Computed values

| Formula | Space group | System | Theory | Result | measured |
|---|---|---|---|---|---|
| SrCdZn intermetallic | P-6m2 | - | r²SCAN | net magnetic moment μ 0.00 Bohr magnetons per atom | - |
| (SeCl3)(SO3Cl) | R-3 | - | r²SCAN | high-frequency dielectric constant ε∞ (r2SCAN) 3.28 | - |
| vanadium rhodium gallium hydride VRh6GaH2 | Fm-3m | - | r²SCAN | cell volume per atom 11.4 Å^3/atom | - |
| TlGa4AsP4 | I-4 | - | r2SCAN+rVV10 | net magnetic moment μ 0.00 Bohr magnetons per atom | - |
| YBO3 | P6_322 | - | r²SCAN | mass per unit volume 4.10 g/cm^3; cohesive energy Ec 7.10 eV/atom | - |
| thallium lutetium tantalum oxide TlLuTa2O8 | C2 | - | HSE | calculated min. direct gap 3.41 eV | - |
| sodium cobalt chromium fluoride NaCoCrF6 | R3 | - | GGA-PBE | ΔEf -2.37 eV/atom | - |
| CsCl-type FeAl | - | - | GGA-PBE | cell volume per atom 11.9 Å^3/atom | volume 12.32 Å³/atom (diffraction) |
| copper scandium fluoride CuScF6 | P2_1/c | - | GGA-PBE | net magnetic moment μ 0.00 Bohr magnetons per atom | - |
| Na2Te2O5 | C2/c | - | r2SCAN+rVV10 | mass per unit volume 4.78 g/cm^3; signed distance to the hull of all other phases (positive above) -1 meV per atom; cohesive energy Ec 3.88 eV/atom | Na2Te2O5 (amorphous): density 4.2 g/cm³ |
| KIr4ZnGaAs2 | P4/mmm | - | r²SCAN | ΔEf -0.39 eV/atom | - |
| SrBe2(PO4)2 | P321 | - | HSE | calculated electronic band gap 7.60 eV | - |
| Cr2O4(IO3) | P1 | - | r2SCAN+rVV10 | mass per unit volume 4.17 g/cm^3; cohesive energy Ec 4.30 eV/atom | - |
| MgFe2Ga2N5 | C2 | - | r²SCAN | ΔEf -0.36 eV/atom | - |
| potassium copper oxide K4CuO4 | P-1 | - | r²SCAN | largest site-resolved magnetic moment 1.02 μB; Js 0.00 T; energy of the lowest non-ferromagnetic order relative to the ferromagnetic state -3 meV per magnetic atom | - |
| potassium platinum bromide K2PtBr4 | P4/mmm | - | r²SCAN | ΔEf -1.30 eV/atom | formation enthalpy -915 kJ/mol (298 K) |
| titanium aluminum boride Ti2AlB6 | P6/mmm | - | GGA-PBE | cell volume per atom 8.5 Å^3/atom | - |
| Ba3MnFeO5(OH)2 | P1 | - | r2SCAN+rVV10 | cell volume per atom 13.0 Å^3/atom | - |
| CsHSe | P4/nmm | - | r²SCAN | mass per unit volume 3.98 g/cm^3; signed distance to the hull of all other phases (positive above) 21 meV per atom; cohesive energy Ec 2.69 eV/atom | - |
| Y2Ni5Cu5 | Pmmm | - | r²SCAN | net magnetic moment μ 0.00 Bohr magnetons per atom | - |
| magnesium gold arsenide MgAu4As2 | R-3m | - | r²SCAN | calculated min. direct gap 1.02 eV | - |
| calcium arsenide Ca3As4 | Ibam | - | r²SCAN | cell volume per atom 24.7 Å^3/atom | - |
| tantalum tungsten telluride Ta3WTe2 | Pmma | - | r2SCAN+rVV10 | mass per unit volume 12.88 g/cm^3; signed distance to the hull of all other phases (positive above) 109 meV per atom; cohesive energy Ec 6.57 eV/atom; electronic DOS g(EF) 0.70 per eV per atom | - |
| actinium copper oxide Ac2Cu2O5 | P4/mbm | - | r²SCAN | largest site-resolved magnetic moment 0.52 μB; Js 0.00 T | - |
| copper iron selenide CuFeSe2 | I-42d | - | r²SCAN | largest site-resolved magnetic moment 3.43 μB; Js 0.00 T; energy of the lowest non-ferromagnetic order relative to the ferromagnetic state -344 meV per magnetic atom | - |
| CsCo2(PO4)2 | I-4 | - | r²SCAN | ΔEf -2.00 eV/atom | - |
| TlLaSe2 | Amm2 | - | HSEsol | ΔEf -1.52 eV/atom | - |
| LuNbCS | R3m | - | GGA-PBE | K0 160 GPa | - |
| CrVBr4 | C2/c | - | r2SCAN+U | largest site-resolved magnetic moment 3.58 μB; Js 0.00 T; energy of the lowest non-ferromagnetic order relative to the ferromagnetic state -6.7 meV per magnetic atom | - |
| WCl4 | P-1 | - | r2SCAN+U+rVV10 | mass per unit volume 4.37 g/cm^3; signed distance to the hull of all other phases (positive above) 33 meV per atom | WCl4 (C2/m): density 4.624 g/cm³ (298 K) |
| dysprosium indium sulfide DyIn3S6 | I4_1/amd | spin polarisation off | r²SCAN | mass per unit volume 4.71 g/cm^3 | DyIn3S6 (orthorhombic, Pbam): density 4.67 g/cm³ (directly measured density) |
| mercury iron sulfide HgFe2S4 | P-42m | - | r²SCAN | cell volume per atom 22.4 Å^3/atom | - |